Compound	Space group	Case	Functional	Remark	Result	expt.
fluorite thorium dioxide	-	+2% biaxial (001) strain at constant perpendicular cell length	PBEsol+D3(BJ)-ATM	without LO-TO splitting	highest zone-center phonon frequency 450 cm⁻¹	unstrained ThO2 (Fm-3m): highest zone-centre phonon = 465.7 cm⁻¹ (Raman)
Ba4Cu2P3Cl3	C2/m	-	DFT-PBEsol	-	formation energy -1.22 eV per atom	-
SnMgO$_2$	-	nanosheet, uniaxial Δa/a$_0$ = +1.5%, with a the shortest lattice vector	PBE+D3	-	energy relative to the unstrained cell 0.753 meV/atom; uniaxial stress, positive in tension 0.403 N/m	-
rock-salt chromium nitride	Fm$\bar{3}$m	-	SevenNet-0 (machine-learned potential)	not the ground state; without LO-TO splitting	highest zone-center phonon frequency 244 cm⁻¹	CrN (Fm-3m): highest zone-centre phonon = 403 cm⁻¹ (film, 300 K, far-infrared ellipsometry)
lanthanum ferrite	R3m	-	revTPSS	doubtful	mean electron effective mass 4.61 electron masses	-
In3PAs2	I-4m2	-	PET-OMat-S (machine-learned potential)	-	volume 28.6 Å³ per atom	-
Mn$_5$NiSnGe	Amm2	ε_[001] = -1%, uniaxial	MACE-MPA-0 (machine-learned potential)	-	volume 13.3 Å³ per atom	-
Co$_2$NiCu	Cm	-	PET-OMat-S (machine-learned potential)	-	shear modulus (Hill average) 75.15 GPa; Young's modulus (Hill average) 198.6 GPa; Poisson's ratio (Hill average) 0.321; longitudinal speed of sound in a polycrystal 5.630 km/s; transverse speed of sound in a polycrystal 2.889 km/s; elastic Debye temperature 432.2 K	-
In2GaAlO6	R3	at 2 GPa	DFT-PBEsol	-	mean electron effective mass 0.23 electron masses	-
wurtzite zinc sulfide	-	ε_[11$\bar{2}$0] = -2.4%, uniaxial	DFT-PBE	-	mean electron effective mass 0.18 electron masses	unstrained ZnS (P63mc): electron mass = 0.28 m_e (experimental value quoted from Madelung's 1992 compilation)
boron nitride	-	nanosheet, biaxial in-plane strain ε = +1.5%	GFN1-xTB (tight binding)	-	energy relative to the unstrained cell 13.40 meV/atom; mean in-plane stress, positive in tension 5.081 N/m	-
InGa$_2$As$_3$	C222$_1$	-	DFT-PBEsol	-	volume 24.4 Å³ per atom	-
CdCl2-type nickel iodide	-	-	rev-vdW-DF2	not the ground state	density 5.989 g/cm³; mean distance to the nearest neighbour 2.721 Å; lattice constant a 3.918 Å; lattice constant c 19.56 Å; mean distance from the I site to its 3 nearest neighbours 2.721 Å	density = 5.83 g/cm³ (hexagonal), a = 3.892 Å (CdCl2 type)
Hf$_2$ZrNbO$_8$	Pmm2	-	WC	doubtful: it includes the strain energy of another functional's geometry	formation energy -3.26 eV per atom	-
GaAlSb$_2$	R3m	+1% (0001) biaxial strain	DFT-PBEsol	-	lattice constant a 4.387 Å; lattice constant c 21.16 Å; density 4.806 g/cm³; mean distance to the nearest neighbour 2.663 Å; shortest distance from Ga to its first shell of neighbours 2.654 Å; longest distance from Ga to its first shell of neighbours 2.674 Å	-
Ba$_{10}$InAl$_{10}$Bi	Pmm2	+2.4% (001) biaxial strain	DFT-PBEsol	-	theoretical band gap 0.00 eV	-